First-principles data

Ca4Al2Sb2Se3 in C2/m was studied in HSE, where its calculated bandgap energy equals 1.07 eV. germanium monotelluride (GeTe) in P63mc was studied in r2SCAN+rVV10, where its formation energy equals 0.09 eV atom⁻¹. When GeTe (R3m) is measured, the formation enthalpy is -7.8 kcal/mol (298 K). thulium formate (Tm(HCO2)3) in R3m was studied in HSE (remark: 4f levels left out), where its calculated bandgap energy equals 5.77 eV. Within r2SCAN+rVV10, indium titanate (In2TiO5) in Pnma is found to have a cell volume per atom of 11.8 Å³/atom. Sc3Zr2Pt3 in P63/mcm was studied in r²SCAN, where its crystal density equals 9.51 g/cm3, its E_compound − E_competing phases equals 55 meV atom⁻¹, its cohesive energy equals 6.07 eV atom⁻¹ and its Fermi-level density of states equals 1.04 per eV per atom. Within r²SCAN, KMg2RhSb3O11(OH) in P-1 is found to have a weighted surface energy of the Wulff shape of 0.98 J/m², an area fraction of the dominant facet family in the Wulff shape of 29 %, a flatness of the Wulff construction of 1.04, a degree of elongation of the equilibrium particle shape of 1.86, a Wulff crystal sphericity of 0.87 and an energy of formation of a 5 nm nanocrystal of -1.709 eV atom⁻¹. orthorhombic zinc tin nitride in Pna21 was studied in GGA-PBEsol, where its formation energy equals -0.05 eV atom⁻¹. lanthanum metaborate (LaB3O6) in C2/c was studied in HSE, where its calculated bandgap energy equals 7.40 eV. The (10-11) surface of VB3 in P63/mmc was studied in r²SCAN, where its surface energy γ equals 3.44 J/m². Sr14Sn3As12 in R3 was studied in HSE, where its calculated lowest direct bandgap equals 1.51 eV and its calculated fundamental gap including spin–orbit effects equals 1.46 eV. Within r²SCAN, aluminium arsenate (AlAsO4) in Cmmm is found to have a formation energy of -2.16 eV atom⁻¹. Measurements on AlAsO4 (P3121) find a formation enthalpy of -2.4721 eV/atom (298.15 K). Mn7Ni2Al7 in Pmmm was studied in r²SCAN, where its bulk modulus B equals 118 GPa. Within r2SCAN+rVV10, SiAs2Se4 in P42/m is found to have a shear modulus μ of 7 GPa and an elastic modulus (E) of 18 GPa. AgBi in Pmma was studied in optB86b-vdW, where its cell volume per atom equals 24.5 Å³/atom. Mg2SnO4 in R-3m (no spin) was studied in r2SCAN+rVV10, where its crystal density equals 4.88 g/cm3 and its cohesive energy equals 5.00 eV atom⁻¹. In the lab, Mg2SnO4 (spinel, Fd-3m) shows a density of 4.864 g/cm³ (X-ray density). ordered Ge0.25Si0.75 in R-3m was studied in HSE, where its calculated lowest direct bandgap equals 0.95 eV and its calculated fundamental gap including spin–orbit effects equals 0.92 eV. Within HSE, Na3ScCl6 in R-3 is found to have a calculated lowest direct bandgap of 5.73 eV. Within r2SCAN+rVV10, a (0001) slab of Sc28InAs24Te8 in P-3m1 is found to have a work function φ of 5.26 eV. Within r²SCAN, Lu2BiSc(BO3)4 in P1 is found to have a total magnetic moment per atom of 0.00 μB/atom. Within r2SCAN+rVV10, the (001) surface of PtSn3O8 in Pmn21 (remark: may be polar) is found to have a surface energy γ of 1.83 J/m². KMgBi in P4/nmm was studied in G0W0 with spin-orbit coupling, where its calculated bandgap energy equals 0.86 eV. When it is measured, the band gap is 0.02 eV (single crystal, 5.2 K, scanning tunnelling spectroscopy). LaCuSe2 in P21/c (elements: metals) was studied in r²SCAN (remark: another defect is cheaper), where its formation energy E_f of the most favorable swap defect between two different elements equals 3.67 eV. CuMgSi3N5 in Cc was studied in DD-r2SCANH with spin-orbit coupling, where its DD-r²SCANH Eg(min. direct) − Eg(fundamental) equals 0.00 eV. Within r²SCAN, the (100) surface of AgRu2O4 in Pnma is found to have a r²SCAN adsorption energy of F of -0.52 eV. Within r²SCAN, Mg6Ti9N16 in R-3m is found to have a shear modulus μ of 157 GPa and an elastic modulus (E) of 377 GPa. Within r²SCAN, TaFeIr2Al2 in P-3m1 is found to have a formation energy of -0.68 eV atom⁻¹. Within r2SCAN+rVV10, Rb15LiAg8Tb8Cl48 in Fmm2 (remark: 4f moments left out) is found to have a total magnetic moment per atom of 0.00 μB/atom. Ga27As25N2 in P1 was studied in r²SCAN, where its crystal density equals 5.37 g/cm3, its E_compound − E_competing phases equals 58 meV atom⁻¹ and its cohesive energy equals 3.34 eV atom⁻¹. A (0001) slab of Hf16Ta4TlC16Sb8 in P-3m1 was studied in r2SCAN+rVV10, where its work function φ equals 3.61 eV. Within BEEF-vdW, on RPBE's structures, the (001) surface of IrPd14Ge5Te6 in Cm (slab: large) is found to have a ΔE_ads of H* (DFT, BEEF-vdW) of 0.69 eV, a ΔE_ads of S* (DFT, BEEF-vdW) of 0.56 eV and a ΔE_H* − ΔE_S* from BEEF-vdW of 0.14 eV. Within r²SCAN, a (1 1 0) slab of LiMg2AlF8 in P-421m is found to have an E_ads of CO (this calculation's functional) of -0.75 eV. Within r2SCAN+rVV10, a (1 1 4) slab of MgSnBi2 in I-42d is found to have a surface energy γ of 0.54 J/m².